DFT results

PBE gives LaNdBi2 (space group R-3m, rhombohedral) (-1.5% (0001) biaxial strain) (remark: doubtful) a DOS near EF (about ±0.2 eV) of 0.747 states/eV per atom and a spin polarisation near the Fermi level of 64.29 %. revPBE gives MoCoSi (space group F-43m, cubic) a DOS near EF (about ±0.2 eV) of 1.232 states/eV per atom, an average Fermi velocity of 1.908 10⁵ m/s and a highest spin magnetic moment among all atomic sites of 0.463 Bohr magnetons. LDA predicts that CuCoPtNi (space group Pmmm, orthorhombic) has a net magnetic moment μ of 0.63 μ_B/atom. r²SCAN gives Ba3CoCrO6 (space group R-3c, rhombohedral) a highest spin magnetic moment among all atomic sites of 2.860 Bohr magnetons. PBE gives antiperovskite Cr3GaN (space group Pm-3m) (-2.4% biaxial strain in the (001) plane) an atomic volume of 10.8 Å³ per atom. TPSS predicts that PtCo3Si4 (space group R3, rhombohedral) (remark: doubtful: it includes the strain energy of another functional's geometry) has an E_f of -0.56 eV/atom. WC predicts that CaTaO3 (space group Pm-3m, cubic) has a DOS near EF (about ±0.2 eV) of 0.239 states/eV per atom. PET-OMat-S (machine-learned potential) gives NbSi2CGe2 (space group Imm2) an incompressibility of 100 GPa. LDA predicts that ZrSnS4 (space group P2/m) (at 1.5 GPa) (remark: without LO-TO splitting) has a highest phonon wavenumber at q = 0 (without LO–TO splitting) of 340 1/cm. PBE gives HfZr2NbO8 (space group I-4, tetragonal) an atomic volume of 11.4 Å³ per atom. PBE predicts that Mg2ZnO3 (space group P-3m1) (+1% uniaxial strain along [0001]) has a static dielectric constant ε0 of 16.0. PBEsol gives InGa4YN6 (space group P3m1) an effective mass of electrons of 0.14 mₑ. GW (G0W0 from PBE) predicts that HfZrO4 (space group P-4m2, tetragonal) has a computed energy band gap of 5.90 eV. PBE gives RuNiSi4 (space group P4/mmm, tetragonal) (+3% (110) biaxial strain, out-of-plane dimension fixed) an avg. NN distance rNN of 2.425 Å, a d_min(Si–first shell) of 2.410 Å and a longest Si bond length in the first coordination shell of 3.070 Å. LDA predicts that Ga5InP6 (space group P3m1) has an orientationally averaged effective hole mass (harmonic average) of 0.255 mₑ. PBE+D3(BJ) gives WNbS2Te2 (space group P-6m2) a DOS near EF (about ±0.2 eV) of 0.666 states/eV per atom. PET-OMat-S (machine-learned potential) predicts that HfB2 (space group P6/mmm) (on the lattice of NbB2) has a lowest zone-center optical phonon frequency (negative if imaginary) of 490.9 1/cm. Measurements on HfGeO4 (I41/a) find a volume of 10.34 Å³/atom (diffraction). LDA gives HfGeO4 (space group I-4m2, tetragonal) an atomic volume of 12.0 Å³ per atom. HSE06@PBE gives RbHgF3 (space group Pm-3m, cubic) (+1% (001) biaxial strain) a computed energy band gap of 2.46 eV. Experimentally, SnTe (Fm-3m) has a density of 6.445 g/cm³ (single crystal, 300 K) and a = 6.31 Å (single crystal, single-crystal X-ray diffraction). PBEsol gives rock salt SnTe a density of 6.576 g/cm3, an avg. NN distance rNN of 3.145 Å, a cell parameter a of 6.290 Å and a mean Sn-site bond distance (CN = 6) of 3.145 Å. mBJ predicts that Li2CO3 (space group C2/m, monoclinic) (remark: doubtful) has an orientationally averaged effective hole mass (harmonic average) of 3.506 mₑ. PBE gives NaLuTi2O6 (space group Amm2) an atomic volume of 11.9 Å³ per atom. PBE gives MgNbO3 (space group Pm-3m, cubic) an atomic volume of 12.7 Å³ per atom. PBEsol predicts that HfTaNb4N6 (space group Pm, monoclinic) (remark: doubtful: it relaxed to a cell whose proportions differ from the given one's by over 8%) has an E_f of -1.38 eV/atom.